First-principles data

Q: What does r2SCAN give for NiZrF6 [R-3]?
A: The maximum local spin moment is 1.783 μB.

Experimentally, CuCrO2 (R-3m) has an ordered moment of 2.8 μB (for Cr, give or take 0.2, the largest moment of an elliptical helix, at 5 K, by neutron diffraction, on a single crystal).
Q: What does HSE06 give for CuCrO2 [Cmcm, No. 63] (remark: doubtful)?
A: The maximum local spin moment is 2.613 μB.

Task: estimate the PBEsol+D3 result for GdCuO2 [P6_3/mmc, No. 194] ((0001) biaxial strain, ε = -3%).
Answer: maximum local spin moment 6.974 μB

Q: What does r2SCAN give for VPb2I6 [C2/m, No. 12] (in the unit cell of VSn2I6)?
A: The maximum local spin moment is 2.663 μB.